Computed values

MgCd2ZnTe4 in R3m by DFT (PBEsol) (remark: doubtful) → one-third of the trace of the high-frequency dielectric tensor 8.030, n_∞ (orientational average) 2.834
O5 Ta2 in C2/m, no. 12, +2% biaxial strain in the (100) plane by DFT (PBEsol) → ε_s 14.9; vs lab value: unstrained O5 Ta2 (amorphous): static permittivity = 25
Rb2 Si1 Te4 Zn1 in I-42m, no. 121 by MS2 (remark: doubtful: it includes the strain energy of another functional's geometry) → heat of formation -0.62 eV atom⁻¹
Na3 S3 Se1 V1 in R3m, no. 160 by vdW-DF3-opt1 → cell volume per atom 39.2 Å3/atom
Cs2 Hg3 S8 Ti2 in P-1, no. 2 by HSE06 hybrid DFT → density ρ 4.516 g/cc, average nearest-neighbor distance 2.477 Å, lattice parameter along the a axis 6.647 Å, length of lattice vector b 8.007 Å, c-axis length 9.299 Å, average nearest-neighbor distance at the 4-coordinate Ti site 2.267 Å
CsScSe2 in R3m by HSE06 hybrid DFT → heat of formation -1.77 eV atom⁻¹
O1 Pb1 in Pnma, no. 62, -3% biaxial strain in the (100) plane, other dimensions held by r2SCAN+rVV10 → energy difference ΔE with respect to the unstrained lattice 9.979 meV atom⁻¹
Cd1 Cs2 S2 in Ibam, no. 72 by HSE06 hybrid DFT → lattice parameter along the a axis 7.489 Å, length of lattice vector b 13.96 Å, c-axis length 6.788 Å, density ρ 4.139 g/cc, average nearest-neighbor distance 2.972 Å, mean S–neighbor distance (2 nearest neighbors) 2.586 Å
ordered Cu2ZrSe1.5S1.5 in Cm, no. 8 by r2SCAN meta-GGA → lowest q = 0 optical phonon frequency ν_opt (minus sign if imaginary) 15.39 cm^-1
Al1 Hf1 Na1 O4 in I-4, no. 82 by MACE-MPA-0 (machine-learned potential) → cell volume per atom 16.7 Å3/atom
ordered Mg1.5Zn0.5SiO4 in R-3m, no. 166 by SevenNet-l3i5 (machine-learned potential) → C44 94.04 GPa, ν_VRH 0.255, v_L (polycrystal) 8.669 km/s, transverse acoustic velocity v_T in polycrystalline form 4.975 km/s, Debye temperature derived from elastic moduli 769.3 K
Pt1 S3 Si1 in C2/m, no. 12 by DFT-LDA (remark: doubtful: it includes the strain energy of another functional's geometry) → heat of formation -0.64 eV atom⁻¹
C1 Sn1 in P42/mnm, no. 136, +1% uniaxial strain along [001], other dimensions held by r2SCAN meta-GGA → lowest q = 0 optical phonon frequency ν_opt (minus sign if imaginary) 51.00 cm^-1
Au1 Si2 Y2 Zn1 in P-6m2, no. 187 by r2SCAN meta-GGA (remark: without LO-TO splitting) → highest optical phonon frequency at Γ 351 cm^-1
Cr1 P1 in Cmcm, no. 63 by TM → cell volume per atom 11.5 Å3/atom; vs lab value: Cr1 P1 (Pnma): volume = 12.47 Å³/atom (diffraction)
InGa2Si in Pmmm by HSE12 → calculated VBM–CBM gap 0.00 eV